Cu1 Hf1 Rb1 Se3 (Cmcm, No. 63) / r2SCAN / ΔH$_f$: -1.30 eV/atom
Ag1 Lu1 Mg1 (P$\bar{6}$2m, No. 189), (11$\bar{2}$0)-oriented surface / r2SCAN / γ$_{surf}$: 1.11 J/m2
X2-Sc$_2$SiO$_5$, temperature: 300 / HSE06 / HSE06 lattice thermal conductivity κ$_{lat}$ in the c direction at room temperature from the phonon Boltzmann equation: 3.08 W/m-K [measured: thermal conductivity = 7.5 W/(m K) (monoclinic C2/c, single crystal, 303 K, undoped)]
Ba1 O6 Te2 (Cmcm, No. 63) / Boltzmann equation in the hybrid HSE06 / off-diagonal share of the lattice thermal conductivity at room temperature in an HSE06 BTE calculation: 25.53 % / lattice thermal conductivity anisotropy ratio κ$_{max}$/κ$_{min}$ at room temperature (BTE, HSE06): 5.29 / lowest directional lattice thermal conductivity at room temperature from the Boltzmann transport equation with HSE06: 0.41 W/m-K / mean relative phonon linewidth at room temperature (HSE06): 4.8 % / average lattice thermal conductivity at room temperature (HSE06): 1.48 W/m-K
beta-GaSe (P63/mmc) / AMSET without the carriers' screening of phonons (r²SCAN's bands fitted to HSE06's, with spin-orbit coupling) / ratio of POP to total scattering rate for electrons in the pristine crystal at T = 600 K: 89 % / best-to-worst-axis S²σ ratio at 600 K from AMSET, at the electron concentration that maximizes the best-axis S²σ: 1.3 / peak n-type thermoelectric power factor S²σ at 600 K along the most favorable axis, from AMSET: 50.9 μW/(cm K²) / AMSET n-type conductivity at 600 K for n = 10¹⁹ cm⁻³: 70 S/cm / μ$_n$ from AMSET at 600 K and 10¹⁹ electrons/cm³: 44 cm²/Vs
Ge2 W1 (Pnma, No. 62) / r²SCAN, with independent particles / extinction coefficient k of the film at 365 nm: 2.23 / 365 nm refractive index (RI) of the film: 4.51
Ca1 Ga2 H2 (P$\bar{3}$m1, No. 164), (0001)-oriented surface / r²SCAN+rVV10 / vacuum work function: 1.80 eV
Cu2ZnSiTeSe3 (Cm) / r2SCAN / largest principal value of the r2SCAN BTE lattice thermal conductivity tensor at room temperature: 5.73 W/m-K
RhTiSbO6 (P312) / HSE06 / theoretical smallest direct band-gap energy E$_g$,dir: 2.97 eV
O10 Sc2 Se3 (P2$_1$/c, No. 14) / r²SCANh / atomic volume: 14.7 Å^3/atom [measured: volume = 14.50 Å³/atom (298 K, diffraction)]
Sb8 Se3 (R$\bar{3}$m, No. 166) / r²SCAN+D4 / bulk modulus B: 35 GPa
Al1 In3 O6 (R$\bar{3}$, No. 148) / r2SCAN / largest principal value of the r2SCAN BTE lattice thermal conductivity tensor at room temperature: 13.62 W/m-K